First-principles data

At the DFT (PBEsol) level, NbSi<sub>4</sub>Ti [No. 11] shows a lattice constant a of 7.034 Å, a lattice constant b of 3.575 Å, a lattice constant c of 7.072 Å, a density of 4.884 g/cm³, a mean distance to the nearest neighbour of 2.500 Å and a β of the conventional cell of 104.6 °. According to PET-OMat-S (machine-learned potential), AlInN<sub>4</sub>Sc<sub>2</sub> [No. 166] has a volume of 11 Å³ per atom. According to DFT (LDA), In substituting for Si (site 2 of 2) in NiSi3P4 [I-42m] (1 in 12) (remark: doubtful: it includes the strain energy of another functional's geometry) has a substitution energy of 0.7 eV. At the vdW-DF-cx level, a freestanding sheet of niobium diselenide [No. 194] (3L) shows a work function of 5.7 eV. Experimentally, NbSe2 (P63/mmc) has a work function of 5.9 eV.